When CsCl-type CoGa (at a pressure of 5 GPa) is calculated with DFT-LDA, the cell volume per atom is 10.9 A^3/atom. When CoGa (Pm-3m) at ambient pressure is measured, the volume is 11.98 Å³/atom (diffraction).
We ran EAM (force field) on Ag$_7$Cu intermetallic in #123 (under biaxial strain of -2% in the (110) plane) and found that its cell volume per atom is 16.2 A^3/atom.
When C$_{16}$H$_4$I$_4$N$_4$ in #2 is calculated with PET-OMAD-S+D3(BJ) (machine-learned potential), the cell volume per atom is 13.9 A^3/atom.
When the gallium zinc oxide Ga$_2$Zn$_2$O$_5$ in #164 is calculated with r²SCAN+rVV10, the cell volume per atom is 10.2 A^3/atom.
We ran SCAN+rVV10 on SnSi3CGe3 in P3m1 and found that its cell volume per atom is 19.7 A^3/atom.
When Zr3InN in Pm-3m (-2% uniaxial strain along [001]) is calculated with r2SCAN meta-GGA, the cell volume per atom is 18.4 A^3/atom.
We ran DFT (PBEsol) on the barium magnesium arsenide Ba$_2$MgAs$_2$ in #72 and found that its cell volume per atom is 31.3 A^3/atom.
We ran PET-OMat-S (machine-learned potential) on ordered Al$_{0.25}$Ga$_{0.75}$N in #25 and found that its cell volume per atom is 11.5 A^3/atom.